Computed values

When WTi2S2Se4 (No. 156) is calculated with r2SCAN+D3(BJ), the mean atomic volume is 21 Å^3/atom. When Sn3S3Se2Te (No. 156) (under biaxial strain of -1.6% in the (0001) plane) is calculated with HSE06+D3(BJ), the calculated band gap is 0.0 eV. We ran DFT (LDA) on C8H18N2Te4 (No. 12) (remark: doubtful: it includes the strain energy of another functional's geometry) and found that its formation energy from the elements is 0.0 eV per atom. We ran PET-OMat-S (machine-learned potential) on Co2Pt4AuNi (No. 99) and found that its VRH shear modulus G is 66.69 GPa, its E_VRH is 178.8 GPa, its elastic stiffness constant C11 is 333.2 GPa, its elastic stiffness constant C12 is 101.5 GPa, its elastic stiffness constant C13 is 147.0 GPa and its elastic stiffness constant C33 is 235.1 GPa. When VMnAl2 (No. 123) (under biaxial strain of -1.5% in the (001) plane) is calculated with DFT-HSE06, the net magnetic moment μ is 0.9 μB per atom. When SnTiSe4 (No. 112) (at a pressure of 3 GPa) is calculated with OFR2, the near-Fermi-level density of states (DOS, window half-width ≈ 0.4 eV) is 0.214 states/eV per atom. We ran RPA@PBEsol on Be5Fe (F-43m) (no spin) (remark: doubtful: it includes the strain energy of another functional's geometry) and found that its E − EFM (reference started ferromagnetic) is 97.60 meV per Fe atom. We ran DFT-PBEsol on MgZn3Se4 (P-43m) and found that its elastic stiffness constant C44 is 32.87 GPa, its Poisson's ratio from the Hill-averaged bulk and shear moduli is 0.326, its longitudinal sound speed in the polycrystalline material is 4.397 km s⁻¹, its transverse elastic wave velocity in the polycrystal is 2.235 km s⁻¹ and its ΘD (elastic) is 261.0 K. We ran SevenNet-l3i5 (machine-learned potential) on HfTiCSi (No. 160) and found that its formation energy from the elements is -0.8 eV per atom. When Ti2Br5F (Amm2) is calculated with rVV10 (remark: without LO-TO splitting), the ω_max(Γ) is 456 1/cm. When L21 Ni2VAl is calculated with DFT (LDA), the near-Fermi-level density of states (DOS, window half-width ≈ 0.2 eV) is 0.942 states/eV per atom and the mean carrier speed at the Fermi energy is 2.345 10⁵ m/s. When Sr2ZrSnO6 (No. 225) is calculated with DFT-r2SCAN, the CBM effective mass is 0.38 m₀. When BeZn5S4Te2 (No. 146) is calculated with DFT-HSE06, the density is 4.606 g/cm³, the average nearest-neighbour interatomic distance is 2.345 angstrom, the lattice parameter a is 6.815 angstrom, the lattice parameter c is 19.34 angstrom and the mean distance d_avg of the 4 nearest atoms from the Be site is 2.229 angstrom. We ran HISS on Co3CuIn2 (P3m1) and found that its calculated band gap is 0.0 eV. We ran SevenNet-l3i5 (machine-learned potential) on Pb3NiN2O (No. 123) (remark: doubtful: it relaxed to a cell whose proportions differ from the given one's by over 8%) and found that its lowest optical-branch frequency at the BZ center (negative for an imaginary mode) is -219.1 1/cm. We ran MACE-MPA-0 (machine-learned potential) on tetragonal dimolybdenum nitride (uniaxial strain ε = +2.4% along [110]) and found that its mean atomic volume is 12 Å^3/atom. In experiments on unstrained Mo2N (I41/amd), the volume is 11.76 Å³/atom (diffraction). When Pb3ZrSn2O9 (Cm) is calculated with DFT-r2SCAN, the mean atomic volume is 14 Å^3/atom. We ran MACE-MPA-0 (machine-learned potential) on ZrNiAl-type GdPdAl and found that its mean atomic volume is 21 Å^3/atom. When Cs2TlCl5 (No. 107) is calculated with AM05, the mean atomic volume is 39 Å^3/atom. Measurements on Cs2TlCl5 (Pnma) find a volume of 32.49 Å³/atom (diffraction). When CrNiSi (No. 62) (up-down-up-down spin configuration) is calculated with DFT-r2SCAN, the net magnetic moment μ is 0.0 μB per atom. We ran DFT-r2SCAN on silver tetracyanoborate (No. 215) (under biaxial strain of +0.8% in the (001) plane) and found that its median optical transition energy is 8.193 eV, its strain-induced change in total energy is 0.068 meV per atom and its mean in-plane normal stress in the tension-positive convention is 0.061 GPa. We ran DFT-r2SCAN on Ru3Cu4Co (Amm2) (remark: doubtful: the cells may differ in a second way, such as a distortion that only some of them made, so their differences needn't come from the stated change) and found that its near-Fermi-level density of states (DOS, window half-width ≈ 0.2 eV) is 0.984 states/eV per atom. We ran MACE-MPA-0 (machine-learned potential) on Ta2PtAl3 (R-3m) (remark: without LO-TO splitting) and found that its ω_max(Γ) is 451 1/cm. When α-tungsten carbide (uniaxial [11-20] strain of +3%, laterally clamped) is calculated with DFT-r2SCAN, the near-Fermi-level density of states (DOS, window half-width ≈ 0.2 eV) is 0.138 states/eV per atom, the strain-induced change in total energy is 19.74 meV per atom and the uniaxial stress (+ tensile, − compressive) is 19.67 GPa. When CuCoAl (No. 189) is calculated with DFT-r2SCAN (remark: doubtful), the formation energy from the elements is -0.1 eV per atom. We ran DFT-PBEsol on Zr2TiMo9 (No. 71) and found that its near-Fermi-level density of states (DOS, window half-width ≈ 0.4 eV) is 0.681 states/eV per atom, its VRH shear modulus G is 84.58 GPa, its E_VRH is 225.0 GPa, its Poisson's ratio from the Hill-averaged bulk and shear moduli is 0.330, its longitudinal sound speed in the polycrystalline material is 5.954 km s⁻¹ and its transverse elastic wave velocity in the polycrystal is 2.999 km s⁻¹. When Ir3Ni3Cd2 (No. 47) is calculated with MACE-MPA-0 (machine-learned potential), the VRH shear modulus G is 51.07 GPa, the E_VRH is 139.5 GPa, the Poisson's ratio from the Hill-averaged bulk and shear moduli is 0.366, the longitudinal sound speed in the polycrystalline material is 4.135 km s⁻¹, the transverse elastic wave velocity in the polycrystal is 1.902 km s⁻¹ and the ΘD (elastic) is 262.4 K. We ran DFT-HSE06 on In4BAs3Sb2 (No. 8) and found that its calculated band gap is 0.2 eV. We ran DFT-HSE06 on La2Mo4O15 (No. 14) ((001) biaxial strain, ε∥ = +1%, ε⊥ = 0) and found that its calculated band gap is 4.7 eV. When PdF2-type nickel difluoride is calculated with BEEF-vdW, the largest on-site spin moment is 1.723 μB. Measurements on NiF2 (tetragonal, P42/mnm) find an ordered moment of 2 μB (for Ni, 23 K). When Mg2Al2Se5 (No. 164) (+1.5% shear deformation between [1-100] and [0001]) is calculated with r2SCAN+D3(BJ), the CBM effective mass is 0.21 m₀. When CdAlInS2Te2 (No. 5) (lattice parameters set to CdAlGaS2Te2 values) is calculated with DFT-r2SCAN, the calculated minimum vertical band gap is 1.698 eV.